First-principles data

compound	space group	case	method	remark	result	lab value
Ca2Mg2Au4AlGa	C222	-	PET-OMat-S (machine-learned potential)	-	volume 21.8 Å3/atom	-
Mo4 N5 Ta1	Amm2	-	HSE	-	volume 10.0 Å3/atom	-
Heusler GdPd2In	-	-1% equibiaxial strain in (001)	PBEsol+DMFT	-	largest paramagnetic-state d-shell local moment at long times 0.016 μ_B; largest instantaneous d-shell moment m_inst 0.733 μ_B; ratio of the quasiparticle effective mass to the band mass 1.011	-
Al1 N1 Ti2	R-3m	-	r²SCAN	-	enthalpy of formation -1.23 eV atom⁻¹	-
B3 N5 Sc2	I-4m2	pressurized to 2 GPa	r²SCAN	-	volume 8.6 Å3/atom	-
La2GaAl2Ge	P-6m2	-	LDA	-	near-Fermi-level density of states (DOS, window half-width ≈ 0.2 eV) 0.456 states/eV per atom	-
Zr2WRh	P4/mmm	-	GGA-PBEsol	-	volume 17.7 Å3/atom	-
ordered Cd0.6Zn0.4Te	R3m	ε_[11-20] = +3%, uniaxial	Stillinger-Weber (force field)	-	lowest q = 0 optical phonon frequency ν_opt (minus sign if imaginary) 28.87 cm^-1	-
ordered In0.5Ga0.5P0.5As0.5	Pmc2_1	-	r²SCAN	-	volume 24.2 Å3/atom	-
Ba1 Na2 S2	P-3m1	-	r²SCAN	-	theoretical band gap 3.56 eV	-
N4 Nb2 Ta1 Ti1	P4mm	at the lattice parameters of HfTaNb2N4	HSE	-	near-Fermi-level density of states (DOS, window half-width ≈ 0.2 eV) 0.383 states/eV per atom	-
ordered In0.75Ga0.25As0.25P0.25Sb0.5	Cm	-0.5% equibiaxial strain in (001)	r²SCAN	-	volume 29.3 Å3/atom	-
C1 Ge1 Si2	Pmn2_1	ε_[010] = -1.2%, uniaxial	GFN1-xTB (tight binding)	-	volume 16.2 Å3/atom	-
Al2 As2 Ca1	R-3m	at the lattice parameters of CaIn2As2	WC	doubtful: the gap is so narrow that the bands may be crossed or inverted	theoretical Eg^dir 0.043 eV	-
ordered Zn0.75Cd0.25SbP	P1	-	r²SCAN	-	frequency of the highest optical mode at Γ in the computed cell 422.5 cm^-1; mixing energy relative to CdSbP and ZnSbP in the C2 structure 6.520 meV/atom	-
Ba2 O3 Sr1	Immm	ε_[010] = +3%, uniaxial	GGA-PBEsol	-	lowest q = 0 optical phonon frequency ν_opt (minus sign if imaginary) -88.45 cm^-1; average high-frequency dielectric constant 4.167; long-wavelength refractive index n∞ averaged over polarisation directions 2.041	-
Au2 Cd1 Ge1 Se2 Te2	Fmm2	at the lattice parameters of Ag2CdGeSe2Te2	r²SCAN	-	mean nearest-neighbor separation 2.577 Å; average distance from the Au site to its 4 nearest neighbors 2.679 Å	-
magnesium boron nitride	P4/mmm	-	vdW-DF-cx	-	polycrystalline shear modulus in the Voigt-Reuss-Hill approximation 51.65 GPa; Young's modulus (Voigt–Reuss–Hill average) 135.3 GPa; single-crystal elastic constant C11 279.0 GPa; single-crystal elastic constant C12 20.91 GPa; single-crystal elastic constant C13 49.98 GPa	-
ThCr2Si2-type LaCo2P2	-	pressurized to 4 GPa	MN15-L	-	net magnetic moment μ 0.50 Bohr magnetons per atom	LaCo2P2 (I4/mmm): net moment = 0.184 μB/atom (at 2 K, from Arrott plots of the magnetisation, on a single crystal)
Al3As2Sb	P3m1	-	r²SCAN	-	enthalpy of formation -0.47 eV atom⁻¹	-
In1 O3 Sb1	R3m	pressurized to 3 GPa	r²SCAN	-	lowest q = 0 optical phonon frequency ν_opt (minus sign if imaginary) 157.9 cm^-1; average high-frequency dielectric constant 4.166; long-wavelength refractive index n∞ averaged over polarisation directions 2.041; linear birefringence (e-ray index minus o-ray index) -0.077	-
Cu1 Ga1 Sr2	R3m	-	r²SCAN	doubtful	Fermi-surface average of vF 3.045 10⁵ m/s	-
Ag1 La2 Li1 O2 Se2	P-4m2	-	MGGAC	-	electron effective mass m* 0.42 m_0	-
Cs1 O2 Sb1	C2/c	-	SevenNet-l3i5+D3(BJ) (machine-learned potential)	doubtful: it relaxed to a cell whose proportions differ from the given one's by over 8%	enthalpy of formation -1.58 eV atom⁻¹	-
B2 In1 Mn2	Cmmm	-	HSE	-	theoretical band gap 0.00 eV	-
Nb1 Pt2 Rh2 V1 Zn2	C222	-	AM05	-	volume 14.1 Å3/atom	-
CdZn4S5	R3m	+3.6% shear strain between [0001] and [11-20]	HSE	-	theoretical band gap 2.69 eV	CdZn4S5 (alloy, F-43m): band gap = 3.25 eV (film, 190 nm, optical absorption)
hafnium(IV) nitride	R-3m	-	r²SCAN	-	energy relative to the I-43d phase -1.67 meV/atom	-
ordered Sr0.5Ca0.5Al2O4	Pm	-	r²SCAN	-	average high-frequency dielectric constant 3.102; long-wavelength refractive index n∞ averaged over polarisation directions 1.761	-
Co1 Ni1 W2	Pmm2	at the lattice parameters of W2RuNi	SevenNet-l3i5 (machine-learned potential)	without LO-TO splitting	maximum zone-center phonon frequency (no LO-TO splitting) 227 cm^-1	-
Ag4 Ca1 Cd1 S4	C2/m	-	SCAN	-	electron effective mass m* 0.08 m_0	-
Al1 As1 B2 P2	I-4m2	+1.5% equibiaxial strain in (100)	PET-OMat-S (machine-learned potential)	-	total energy per atom referenced to zero strain 5.768 meV/atom; half-trace of the in-plane stress tensor (compression negative) 4.009 GPa	-